| compound | functional | C33 [GPa] | C44 [GPa] | C66 [GPa] | expt. |
|---|---|---|---|---|---|
| CsCl-type LaAg | RPBE | 57.8 | 20.6 | 20.6 | C44 = 20.9 GPa (270 K, elastic constant measurement) |